Computed values

DFT-r2SCAN gives Ca2NiN2 (space group I4/mmm, tetragonal) a cell volume per atom of 15.3 Å3/atom. Measurements on it find a volume of 15.56 Å³/atom (297 K, diffraction).
BEEF-vdW predicts that SrC2 (space group P4_2/mnm, tetragonal) (remark: without LO-TO splitting) has a top zone-centre optical mode of 1884 cm⁻¹. Experiment gives SrC2 (I4/mmm) a highest zone-centre phonon of 1847 cm⁻¹ (powder, Raman).
DFT-PBEsol predicts that In3AlSb4 (space group I-42m) has an elastic stiffness c44 of 29.17 GPa, a Poisson's ratio ν_H in the Hill approximation of 0.286, a Vickers hardness predicted by an empirical model of 3.382 GPa, a longitudinal wave speed c_L in a polycrystal of 3.733 km s⁻¹, a S-wave velocity of the polycrystalline material of 2.043 km s⁻¹ and a Debye temperature (elastic) of 211.0 K.
MS1 predicts that LiNbRhGa (space group F-43m, cubic) has a m_e* of 0.29 m_0.
DFT (LDA) gives OsO4 (space group I-42m, tetragonal) (8 GPa) a cell volume per atom of 11.6 Å3/atom. In experiments on OsO4 (C2) at ambient pressure, the volume is 16.43 Å³/atom (diffraction).
DFT-HSE06 predicts that WTiSi4 (space group P4/nmm, tetragonal) has a near-Fermi-level density of states (DOS, window half-width ≈ 0.4 eV) of 0.272 states/eV per atom.
LDA (VWN) predicts that antiperovskite Mn3ZnN (space group Pm-3m) has a near-Fermi-level density of states (DOS, window half-width ≈ 0.2 eV) of 1.300 states/eV per atom, a spin polarisation near the Fermi level of -20.91 % and a largest on-site spin moment of 2.251 μB. Experiment gives it an ordered moment of 1 μB (cubic, for Mn, 4.2 K, Mn II site).
DFT-r2SCAN gives TiNiGa (space group P-62m) (-1% biaxial strain in the (10-10) plane) a lowest optical-branch frequency at the BZ center (negative for an imaginary mode) of 129.3 cm⁻¹.
DFT-r2SCAN predicts that CdIn2SiO6 (space group R3, rhombohedral) has a density ρ of 6.763 g/cc, an average nearest-neighbor distance of 1.913 Å, an a-axis lattice constant of 5.308 Å, a lattice parameter c of 14.07 Å and a mean distance between the silicon site and the 6 closest atoms of 1.821 Å.
WC predicts that LaY3Se8 (space group Cm, monoclinic) has a hole effective mass (harmonic mean over directions) of 0.935 m_0.
DFT-PBEsol predicts that Mg2Hg2S3Se (space group R3m) (-1% biaxial strain in the (11-20) plane) has a strain energy per atom of 1.216 meV per atom and an average of the two in-plane principal stresses (tension taken as positive) of -0.783 GPa.
DFT-r2SCAN predicts that Mg2ZnAsClI2 (space group Pm) has a relative permittivity ε_r (electronic contribution, averaged over directions) of 4.134 and a static refractive index n(0) averaged over directions of 2.033.
HISS gives AuAlSe2 (space group I-42d, tetragonal) (lattice parameters set to AgAlSe2 values) a calculated E_g^dir of 1.527 eV.
DFT-PBEsol gives rock salt CdS (+2% (001) biaxial strain) a calculated energy gap of 0.00 eV. In the lab, unstrained CdS (P63mc) shows a band gap of 2.5 eV (298 K).
PET-OMat-S (machine-learned potential) predicts that TiTa2CN2 (space group P3m1, trigonal) (remark: without LO-TO splitting) has a top zone-centre optical mode of 632 cm⁻¹.
DFT (LDA) gives Ca3SiO (space group Imma, orthorhombic) a cell volume per atom of 19.4 Å3/atom. In experiments on Ca3SiO (Pnma), the volume is 20.98 Å³/atom (diffraction).
PET-MAD-S 1.6 (machine-learned potential) predicts that Rb2Zn2H4ClF (space group I4/mmm, tetragonal) has a cell volume per atom of 15.3 Å3/atom.
MACE-MPA-0 (machine-learned potential) gives KCaIrH6 (space group F-43m, cubic) a longitudinal wave speed c_L in a polycrystal of 4.173 km s⁻¹, a S-wave velocity of the polycrystalline material of 2.323 km s⁻¹ and a Debye temperature (elastic) of 335.5 K.
DFT-PBEsol predicts that CaCu2SiS2Se2 (space group Fmm2, orthorhombic) (remark: doubtful: it relaxed to a cell whose proportions differ from the given one's by over 8%) has a total (electronic + ionic) dielectric constant of 12.4.
PET-OMAD-S (machine-learned potential) gives ordered Ca0.8Ba0.2Te (space group I4/mmm, tetragonal) a cell volume per atom of 33.7 Å3/atom.
PET-OMat-S (machine-learned potential) predicts that Ag3AuS2 (space group R32, rhombohedral) has a bulk modulus K of 33 GPa.
LAK gives B19 TiPt (space group Pmma, orthorhombic) (+1.5% strain applied along the [001] axis) a near-Fermi-level density of states (DOS, window half-width ≈ 0.2 eV) of 0.855 states/eV per atom, a Fermi velocity averaged over the Fermi surface of 3.552 10⁵ m/s, a strain energy per atom of 2.860 meV per atom and a stress along the uniaxial loading direction (positive for tension) of 3.863 GPa.
DD-RSH-CAM predicts that AuCd2AlS4 (space group I-42m, tetragonal) has a calculated E_g^dir of 2.281 eV.
MACE-MPA-0 (machine-learned potential) gives PtAl7 (space group P2/m, monoclinic) (remark: without LO-TO splitting) a top zone-centre optical mode of 297 cm⁻¹.
MACE-MPA-0 (machine-learned potential) predicts that In3VNi2Se6 (space group P-62m, hexagonal) has a shear modulus (VRH average) of 12.48 GPa, a Hill Young's modulus E_H of 34.12 GPa, a maximum zone-centre phonon frequency ω_max of the modelled cell of 256.8 cm⁻¹, a Poisson's ratio ν_H in the Hill approximation of 0.367, a longitudinal wave speed c_L in a polycrystal of 3.111 km s⁻¹ and a S-wave velocity of the polycrystalline material of 1.427 km s⁻¹.
DFT-r2SCAN gives NbPdGe (space group P6_3mc, hexagonal) (remark: doubtful) a phonon-induced electrical resistivity parallel to the basal plane at 300 K of 238.0 μΩ·cm, a ρ_ph(300 K) along c of 98.78 μΩ·cm, an electron-phonon coupling constant λ of 1.051 and an electronic MFP λ_e (T = 300 K) of 1.327 nm.
DFT-PBEsol predicts that LaLu4AgS8 (space group R3m) has an elastic stiffness c13 of 51.39 GPa, an elastic stiffness c33 of 113.9 GPa, an elastic stiffness c44 of 15.35 GPa, a Poisson's ratio ν_H in the Hill approximation of 0.368, a longitudinal wave speed c_L in a polycrystal of 3.954 km s⁻¹ and a S-wave velocity of the polycrystalline material of 1.808 km s⁻¹.
DFT-HSE06 gives BiO2 (space group C2/c, monoclinic) (-0.8% strain applied along the [100] axis) a lowest optical-branch frequency at the BZ center (negative for an imaginary mode) of 59.01 cm⁻¹.
DFT-PBEsol gives Ba2SrRuS6 (space group I4/m, tetragonal) a lowest optical-branch frequency at the BZ center (negative for an imaginary mode) of -112.3 cm⁻¹.
DFT-HSE06 gives TiAg (space group Pmma, orthorhombic) (-2.4% (010) biaxial strain) a near-Fermi-level density of states (DOS, window half-width ≈ 0.2 eV) of 0.541 states/eV per atom, a spin polarisation near the Fermi level of -12.19 %, a largest on-site spin moment of 1.250 μB and an average of the two in-plane principal stresses (tension taken as positive) of -4.401 GPa.
SevenNet-0 (machine-learned potential) gives ordered Zr0.25Ti0.75S2 (space group R-3m, rhombohedral) (remark: doubtful: the cell and its end members may not have kept one structure) an energy of mixing ΔE_mix (reference states: TiS2 and ZrS2, both in space group Fd-3m) of 10.83 meV per atom.
DFT-r2SCAN predicts that LaGa6Al (space group P4/mmm, tetragonal) has a phonon-induced electrical resistivity parallel to the basal plane at 300 K of 13.70 μΩ·cm, a ρ_ph(300 K) along c of 74.78 μΩ·cm, an electron-phonon coupling constant λ of 0.712 and an electronic MFP λ_e (T = 300 K) of 6.491 nm.